Crystal, Symmetry, System, lab value, Functional, Remark, Result
Sc5Mg, No. 187, -, -, r²SCAN+rVV10, -, density of states within about 0.4 eV of the Fermi level 1.582 states/eV per atom
Sc5Sb3S, No. 162, "point defect Cl_S, 1 out of 6", -, r²SCAN+SOC, -, density of states within about 0.4 eV of the Fermi level 0.678 states/eV per atom
Ge3BiGaTe6, Cm, "neutral Ge vacancy (site 1 of 3), 33-atom cell", -, rVV10, -, density of states within about 0.4 eV of the Fermi level 0.447 states/eV per atom
CuAg3, No. 123, -, -, vdW-DF3-opt2, doubtful, density of states within about 0.4 eV of the Fermi level 0.299 states/eV per atom
CoRh4V4, No. 139, "point defect Pd_Rh, 1 out of 12", -, r²SCAN+SOC, -, density of states within about 0.4 eV of the Fermi level 1.034 states/eV per atom
GaNiCoHf, No. 216, -, -, TM, -, density of states within about 0.4 eV of the Fermi level 0.519 states/eV per atom; spin polarisation near the Fermi level -13.55 %; largest spin moment on one atom 1.245 μB
4Hb-tantalum disulfide, -, "point defect Cd_Ta (site 2 of 2), 1 out of 12", -, optB88-vdW, -, density of states within about 0.4 eV of the Fermi level 0.474 states/eV per atom
Zn3Cu2Ca, No. 191, "point defect Va_Cu[0], supercell size: 36 atoms", -, r²SCAN, -, density of states within about 0.4 eV of the Fermi level 0.429 states/eV per atom
Mo3Zr2Si4, No. 14, -, -, r²SCAN, -, density of states within about 0.4 eV of the Fermi level 0.545 states/eV per atom
CrWO4, No. 65, -, -, mBEEF, not the ground state, density of states within about 0.4 eV of the Fermi level 0.192 states/eV per atom; spin polarisation near the Fermi level 27.65 %; largest spin moment on one atom 2.941 μB
Mn2IrSi, F-43m, "As substituting for Si, 1 in 8", -, mBEEF, doubtful, density of states within about 0.4 eV of the Fermi level 0.511 states/eV per atom; spin polarisation near the Fermi level 98.29 %; net spin moment of the cell 25 μB; largest spin moment on one atom 3.397 μB
PtNiCo8Ir2, No. 5, -, -, GGA-PBEsol, -, density of states within about 0.4 eV of the Fermi level 1.326 states/eV per atom; spin polarisation near the Fermi level -29.57 %; largest spin moment on one atom 1.700 μB; energy of mixing from IrCo4Ni and IrCo4Pt in the C2 structure 2.866 meV/atom
Sr2Ta5O9, P4/mmm, "neutral Ta vacancy (6-fold site), 32-atom cell", -, GGA-PBEsol, -, density of states within about 0.4 eV of the Fermi level 0.147 states/eV per atom
Pd6InSb, P4/mmm, "neutral Sb vacancy, 32-atom cell", -, HISS, -, density of states within about 0.4 eV of the Fermi level 0.381 states/eV per atom
tau-MnAl, P4/mmm, "Ir substituting for Mn, 1 in 16", -, r²SCAN, -, density of states within about 0.4 eV of the Fermi level 0.521 states/eV per atom; spin polarisation near the Fermi level -41.10 %; net spin moment of the cell 40.63 μB; largest spin moment on one atom 2.981 μB
Cu3AsS3Se, No. 8, "point defect Cd_Cu (site 1 of 2), 1 out of 12", -, r²SCAN+D3(BJ)-ATM, -, density of states within about 0.4 eV of the Fermi level 0.237 states/eV per atom
orthorhombic NiTiSi, No. 62, "point defect Ni_Ti[0], supercell size: 24 atoms", -, r²SCAN, -, density of states within about 0.4 eV of the Fermi level 0.621 states/eV per atom
Cu2CaGe, No. 194, "point defect Cu_i[0], supercell size: 32 atoms", -, vdW-DF3-opt1, -, density of states within about 0.4 eV of the Fermi level 0.333 states/eV per atom
RhIrY2, No. 225, "point defect Pt_Ir, 1 out of 8", -, r²SCAN, -, density of states within about 0.4 eV of the Fermi level 0.384 states/eV per atom
Rh5PdSe8, I-4m2, "neutral Se-on-Rh antisite (4-fold site), 28-atom cell", -, HSE, -, density of states within about 0.4 eV of the Fermi level 0.382 states/eV per atom
YFe6Ga6, Immm, -, "YFe6Ga6 (alloy, I4/mmm): ordered moment = 1.68 μB (for Fe, 15 K, neutron powder diffraction)", GGA-PBEsol, -, density of states within about 0.4 eV of the Fermi level 0.581 states/eV per atom; spin polarisation near the Fermi level -26.68 %; largest spin moment on one atom 1.897 μB
Cu4TiMg, No. 216, -, -, HISS, -, density of states within about 0.4 eV of the Fermi level 0.434 states/eV per atom
face-centered cubic zirconium, -, "point defect Zr_i[0], supercell size: 27 atoms", -, r²SCAN, -, density of states within about 0.4 eV of the Fermi level 1.319 states/eV per atom
Zr8C3N2, No. 12, "point defect P_C (site 2 of 2), 1 out of 6", -, OFR2, -, density of states within about 0.4 eV of the Fermi level 0.459 states/eV per atom